Computed values

When Ga_In⁰ (site 2 of 3) in Al2GaIn3P6 (Pm, No. 6) (24-atom simulation cell) is calculated with HSE06 hybrid DFT, the computed widest gap near the Fermi level is 2.272 eV and the computed gap between filled and empty levels is 2.272 eV.

When the (110) surface of BaPt2Sb2 (C2/m) (19.1 Å film) is calculated with HSE03, the computed band gap is 0.0 eV. In the lab, bulk BaPt2Sb2 (monoclinic variant of CaBe2Ge2 type, C2/m) shows a band gap of 0 eV (a metal, no gap).

When Ge_Bi (5-fold site) in Bi2Pd2Sr (P-1, No. 2) (1 in every 12 substituted) is calculated with HSE06 hybrid DFT, the substitution energy is -0.2 eV.

We ran TM on the (11-20) surface of Ga5N2As2Sb (R3m) (5.6 Å film) and found that its ionization potential is 5.0 eV.

We ran r2SCAN meta-GGA on Cs2Te3 (Cmc21, No. 36) and found that its lattice constant a is 8.711 Å, its lattice constant b is 12.35 Å and its lattice constant c is 8.759 Å.

When CdPb2Se4Sn (R-3m, No. 166) is calculated with SCAN0, the computed widest gap near the Fermi level is 1.307 eV and the computed gap between filled and empty levels is 1.307 eV.

We ran vdW-DF-cx on a nanosheet of MoReS3Te (Pmn21, No. 31) (1-layer-thick film) (remark: doubtful: it includes the strain energy of another functional's geometry) and found that its formation energy is -0.5 eV per atom.

When Cu_Sr⁰ in alpha-B2CuO6Sr2 (44 atoms per supercell, pure elements as reference) is calculated with DFT (PBEsol) (remark: doubtful), the formation energy is 7.0 eV.

When N_Te in rock-salt stannous telluride (1 in every 16 substituted) is calculated with PET-MAD-S 1.6 (machine-learned potential), the substitution energy is 2.0 eV.

We ran r2SCAN meta-GGA on Hf_Mo in Cr3Si-type Mo3Sn (1 in every 24 substituted) and found that its lattice constant a is 5.109 Å, its mean distance from the doped site to its 14 nearest neighbours is 2.988 Å and its change in volume per atom is 0.923 %.

We ran HSE06 hybrid DFT on the (100) surface plane of N2OTaY (Pnma, No. 62) (8.5 Å thick film) and found that its surface energy is 1.7 J/m².

When NbS7SeW3 (Cm, No. 8) is calculated with r²SCAN+D3(BJ), the volume is 18 Å³ per atom.

When B2CCa3La6Sn3 (C2/m, No. 12) is calculated with r2SCAN meta-GGA, the density of states within about 0.4 eV of the Fermi level is 0.448 states/eV per atom and the energy of mixing from CaLa2CSn and CaLa2BSn in the P4/mmm structure is 4.199 meV/atom.

When Co4Rh3Ti (Pmm2, No. 25) is calculated with MS0, the density of states within about 0.4 eV of the Fermi level is 0.888 states/eV per atom, the spin polarisation near the Fermi level is -13.57 % and the largest spin moment on one atom is 1.888 μB.

We ran r2SCAN meta-GGA on ordered Ga0.875Al0.125P (Cm, No. 8) and found that its lattice constant a is 12.97 Å, its lattice constant b is 3.845 Å and its lattice constant c is 13.32 Å.

When Va_Si⁰ (site 2 of 3) in Ir3La2MnSi4 (P-4m2, No. 115) (30-atom simulation cell) is calculated with HISS, the density of states within about 0.4 eV of the Fermi level is 0.432 states/eV per atom, the spin polarisation near the Fermi level is 9.03 %, the net spin moment of the cell is 12.07 μB and the largest spin moment on one atom is 4.201 μB.

When Cd4LaLi (Pmma, No. 51) is calculated with MS-B86bl (remark: doubtful: it includes the strain energy of another functional's geometry), the formation energy is -0.3 eV per atom.

We ran DFT-LDA on the (10-10) surface plane of MgPb2S2Se (P-3m1, No. 164) (14.0 Å thick film) and found that its ionization potential is 4.9 eV.

We ran r2SCAN meta-GGA on Cu substituting for Ir in Mo6IrPt (Pm-3) (1 in 4) and found that its lattice constant a is 4.974 Å, its mean distance from the doped site to its 12 nearest neighbours is 2.734 Å and its change in volume per atom is -0.588 %.

When the (10-10) surface of Sr5Mg (R32) (4.0 Å film) is calculated with r2SCAN meta-GGA, the density of states within about 0.2 eV of the Fermi level is 1.368 states/eV per atom.

We ran GW (G₀W₀@r²SCAN) on H2NiO5Se (C2/c, No. 15) and found that its computed widest gap near the Fermi level is 5.129 eV and its computed gap between filled and empty levels is 5.129 eV.

When alpha-lithium metagallate (R-3m, No. 166) is calculated with DFT (PBEsol), the volume is 9 Å³ per atom. In experiments on LiGaO2 (Pna21), the volume is 10.75 Å³/atom (diffraction).

We ran r²SCAN+SOC on Sc2PAs (P4/mmm) and found that its density of states within about 0.4 eV of the Fermi level is 0.107 states/eV per atom.

We ran DFT-LDA on W_Ti in antiferrodistortive strontium titanium trioxide (1 in every 8 substituted) (remark: doubtful: it includes the strain energy of another functional's geometry) and found that its substitution energy is 3.4 eV.

When Ga_Sn (site 2 of 3) in ordered Sn0.1875Si0.8125 (Pm, No. 6) (1 in every 6 substituted) is calculated with DFT (PBEsol), the substitution energy is -0.3 eV.

We ran HSE06 hybrid DFT on Li5RuO4 (C2/m) and found that its lattice constant a is 4.693 Å, its lattice constant b is 9.370 Å, its lattice constant c is 4.699 Å, its density is 3.313 g/cm³, its mean distance to the nearest neighbour is 1.959 Å and its β of the conventional cell is 104.2 °.

We ran r2SCAN meta-GGA on the (010) surface plane of ytterbium dibromide (Pbcn, No. 60) (8.1 Å thick film) and found that its ionization potential is 3.3 eV.

When a neutral Ag-on-Al antisite (site 2 of 3) in Ti2AgAl3 (Amm2) (36-atom cell, from the pure elements) is calculated with DFT (PBEsol), the formation energy is 0.6 eV.

We ran r2SCAN meta-GGA on B_C (4-fold site) in Al6C3N2 (R-3m, No. 166) (1 in every 12 substituted) and found that its lattice constant a is 3.261 Å, its lattice constant c is 40.50 Å, its mean distance from the doped site to its 4 nearest neighbours is 2.007 Å and its change in volume per atom is 0.919 %.

When In_Zn (site 2 of 2) in ordered Cd0.4Zn0.6S (C2, No. 5) (1 in every 9 substituted) is calculated with BEEF-vdW (remark: doubtful: it includes the strain energy of another functional's geometry), the substitution energy is 1.5 eV.

When the (010) surface plane of O3Sr (Aea2, No. 41) (12.9 Å thick film) is calculated with DFT-LDA, the electron affinity is 2.2 eV.

When BiSb5SeTe8 (Cm, No. 8) is calculated with DFT-LDA (remark: doubtful: the gap is so narrow that the bands may be inverted), the hole mass (harmonic mean over directions) is 0.170 m_e.